Calculated properties

rhombohedral In2CS(11-20) surface (R3m), film 5.8 angstroms in thickness
functional: PBE0
electron affinity: 3.81 eV

B2 RhAl(110) surface, film 8.5 angstroms in thickness
functional: DFT-PBE
density of states within about 0.2 eV of the Fermi level: 0.427 states/eV per atom

tetragonal Sr2NiWO6
functional: r2SCAN+rVV10
remark: not the ground state
magnetic moment: 0.20 μB per atom

LaNi2Si (R-3m), (11-20) surface, 6.0 Å film
functional: DFT-PBEsol
surface energy: 1.63 J/m²

rhombohedral GaAlO3 (R32)
functional: DFT-PBEsol
lattice constant a: 4.894 Å
lattice constant c: 13.23 Å
density: 5.254 g/cm³
mean distance to the nearest neighbour: 1.897 Å
mean distance from Ga to its 6 nearest neighbours: 1.999 Å

trigonal LuF3(11-20) surface (P-3m1), film 5.8 angstroms in thickness
functional: DFT-PBEsol
surface energy: 0.53 J/m²

trigonal TiCrSb2 (P-3m1)
functional: DFT-PBEsol
magnetic moment: 0.48 μB per atom

Mn2AlSb, slab model of the (100) surface, thickness ≈ 10 Å, indices referred to the ordered cell
functional: DFT-PBE
magnetic moment: 1.30 μB per atom

hexagonal GeSb2Te4, neutral tellurium-on-germanium antisite defect, 28-atom simulation cell, with respect to the elemental phases
functional: DFT-PBE
formation energy: 0.21 eV

3R-LaCuO2(11-20) surface, film 5.7 angstroms in thickness
functional: DFT-PBE
remark: doubtful: it includes the strain energy of another functional's geometry
surface energy: 0.76 J/m²

Hf3ZrN4 (Pm-3m), neutral Zr vacancy, 32-atom cell
functional: DFT-PBE
density of states within about 0.4 eV of the Fermi level: 0.307 states/eV per atom

rhombohedral Ni3S2(0001) surface, film 4.7 angstroms in thickness
functional: DFT-PBEsol
density of states within about 0.2 eV of the Fermi level: 1.248 states/eV per atom

monoclinic Zr3SnSi4S2O14 (Pm)
functional: HSE06@PBE
computed band gap: 3.13 eV

monoclinic Mo3S4Te2 (Cm), 2D sheet, layer count 1
functional: DFT-PBE
remark: doubtful
ionization energy: 4.72 eV

InAlB4N6 (Cm)
functional: DFT-r2SCAN
remark: doubtful: it includes the strain energy of another functional's geometry
energy of mixing from InAl5N6 and InB5N6 in the Cm structure: 173.4 meV/atom

tetragonal BaZnAsF(100) surface (P4/nmm), film 6.3 angstroms in thickness
functional: DFT-PBEsol
ionization energy: 3.50 eV

Al2GaP2As (P3m1), (11-20) surface, 3.9 Å film
functional: DFT-PBEsol
surface energy: 0.71 J/m²

rhombohedral SiC3 (R3m)
functional: MEAM (force field)
volume: 7.2 Å³ per atom

zinc-blende SiGe (F-43m)
functional: optB88-vdW
shear modulus (Hill average): 56.15 GPa
Young's modulus (Hill average): 134.2 GPa
Poisson's ratio (Hill average): 0.195
longitudinal speed of sound in a polycrystal: 6.229 km/s
transverse speed of sound in a polycrystal: 3.833 km/s
elastic Debye temperature: 450.2 K

orthorhombic ordered Sc0.8In0.2N (Immm), neutral nitrogen self-interstitial, simulation box of 30 atoms
functional: DFT-PBEsol
computed widest gap near the Fermi level: 0.237 eV
computed gap between filled and empty levels: 0.000 eV

orthorhombic AgCrTiS4 (Imma)
functional: BLYP
largest spin moment on one atom: 2.785 μB

γ-TeO2
functional: HSE06@PBE
computed smallest direct gap: 4.370 eV
measured: TeO2 (alpha-TeO2 (paratellurite), P41212): smallest direct gap = 3.79 eV (powder, diffuse reflectance spectroscopy)

chalcopyrite AgGaS2 (I-42d)
functional: DFT-PBEsol
formation energy: -0.52 eV per atom
measured: formation enthalpy = -302.8 kJ/mol (298 K, EMF)

B1 ScN(110) surface, film 6.3 angstroms in thickness
functional: revPBE
electron affinity: 1.98 eV